Formula  Space group  System  Method  Remark  Result  experiment
3R-zirconium dichloride  R3m, No. 160  -  vdW-DF-cx  -  calculated minimum direct band gap 1.53 eV  -
rhombohedral lithium niobate  R3c, No. 161  r2SCAN-optimized structure  HSE  on the structure from r²SCAN  high-frequency dielectric constant 4.57  electronic permittivity 4.5 (single crystal, at 1060 nm, square of refractive index at 1.06 um)
Bi2MnTe4  R-3m  -  r2SCANh  -  calculated band gap 1.49 eV  band gap 0.17 eV (single crystal, 30 K, infrared interband onset)
FeB-type titanium monosilicide  -  -  HSE  -  lattice parameter a 6.465 Å; lattice parameter b 3.623 Å; unit cell dimension c 4.970 Å  a = 6.55, b = 3.64, c = 4.99 Å (published cell of synthetic TiSi, on the paper's own axes)
LiSAF (LiSAF)  -  -  PBE0  -  bulk modulus K 63 GPa  -
high-temperature Ge$_{3}$Ru$_{2}$  -  -  B3LYP  -  enthalpy of formation -0.34 eV/atom  -
B1 rubidium chloride  -  -  DFT-LDA  -  high-frequency dielectric constant 2.52  electronic permittivity 2.2 (square of refractive index)
beta-iron monoboride  -  -  r2SCANh  -  bulk modulus K 180 GPa  bulk modulus 248 GPa (powder, X-ray diffraction in a diamond anvil cell to 24 GPa)
terbium manganite  Pnma, No. 62  -  BLYP  -  enthalpy of formation -2.76 eV/atom  -
Co$_{2}$O$_{5}$Sr$_{2}$  Ima2, No. 46  -  MS2  -  lattice parameter a 16.027 Å; lattice parameter b 5.439 Å; unit cell dimension c 5.362 Å  a = 5.47, b = 5.574, c = 15.745 Å (brownmillerite, on the paper's own axes)
rock-salt sodium bromide  Fm-3m, No. 225  -  r2SCAN+rVV10, at 300 K with vibrations  -  mean atomic volume 26.5 A^3/atom  volume 26.65 Å³/atom (305 K, diffraction)
MgO  Fm-3m  on the r2SCAN structure  r2SCANh  -  calculated band gap 6.55 eV  band gap 7.8 eV (direct)
C15 GdRh$_{2}$  -  -  optB86b-vdW  -  enthalpy of formation -0.73 eV/atom  formation enthalpy -196.2 kJ/mol (powder, direct synthesis calorimetry)
2H-tin disulfide  -  -  optB88-vdW  without LO-TO splitting  ω$_{max}$(Γ) 323 cm^-1  highest zone-centre phonon 339 cm⁻¹ (single crystal, room-temperature far-infrared reflectivity)
C11b tungsten disilicide  -  -  vdW-DF-cx  -  enthalpy of formation -0.38 eV/atom  formation enthalpy -91.8 kJ/mol
orthorhombic neodymium gallate  -  -  r2SCAN+D3  -  highest zone-centre mode frequency (LO/TO splitting included) 707 cm^-1  -
type-I clathrate K$_{4}$Si$_{23}$  -  -  vdW-DF-cx  -  mean atomic volume 20.1 A^3/atom  volume 20.24 Å³/atom (diffraction)
La$_{3}$Si$_{2}$  P4/mbm, No. 127  -  HSEsol  -  lattice parameter a 7.878 Å; unit cell dimension c 4.416 Å  a = 7.87, c = 4.5 Å
t-sodium thioantimonate  -  -  HSE06+D3  -  lattice parameter a 6.946 Å; unit cell dimension c 7.077 Å  a = 7.165, c = 7.29 Å (diffraction)
rock-salt niobium carbide  -  -  RPBE  -  magnetic moment 0.00 μB per atom  -
Lu5Si3  P63/mcm  -  GGA-PBE  -  enthalpy of formation -0.69 eV/atom  -
cesium iodate  R3m, No. 160  -  BLYP  -  mean atomic volume 24.0 A^3/atom  volume 20.37 Å³/atom (296 K, diffraction)
SnF4  I4/mmm  -  RPBE  it relaxed far from the starting structure  mean atomic volume 19.3 A^3/atom  volume 13.01 Å³/atom (diffraction)
wolframite-type magnesium tungstate  -  -  HSEsol  -  high-frequency dielectric constant 3.94  -
B$_{4}$Cr$_{3}$  Immm, No. 71  -  DFT-LDA  -  spin moment per Cr atom 0.00 Bohr magnetons  -
zirconium triselenide  P2$_{1}$/m, No. 11  -  optB88-vdW  -  lattice parameter a 5.467 Å; lattice parameter b 3.775 Å; unit cell dimension c 9.545 Å; ∠(a, c) 97.30 degrees  a = 5.415, b = 3.753 Å (monoclinic quasi-1D ZrSe3, 300 K, powder XRD, on the paper's own axes)
FeO$_{4}$Sb$_{2}$  P4$_{2}$/mbc, No. 135  -  PBE+U  the highest of several in any direction  Γ-point LO phonon wavenumber 665 cm^-1  -
Ca2N  R-3m  -  MS2, Reuss's bound, as under hydrostatic pressure  -  bulk modulus K 34 GPa  bulk modulus 45 GPa (synchrotron powder XRD in a diamond-anvil cell at room temperature)
rock-salt strontium selenide  -  -  vdW-DF-cx  without LO-TO splitting  ω$_{max}$(Γ) 139 cm^-1  zone-centre TO phonon 141 cm⁻¹
CrB  Cmcm  -  vdW-DF-cx  -  magnetic moment 0.00 μB per atom  -
GeLi$_{2}$Zn  F-43m, No. 216  -  PBE0  -  lattice parameter a 6.115 Å  a = 6.114 Å (cubic, single crystal, 173 K, single-crystal X-ray diffraction)
Ba$_{2}$BiInS$_{5}$  Cmc2$_{1}$, No. 36  at the r2SCAN+rVV10 geometry  G₀W₀@PBE  -  calculated band gap 2.38 eV  band gap 1.55 eV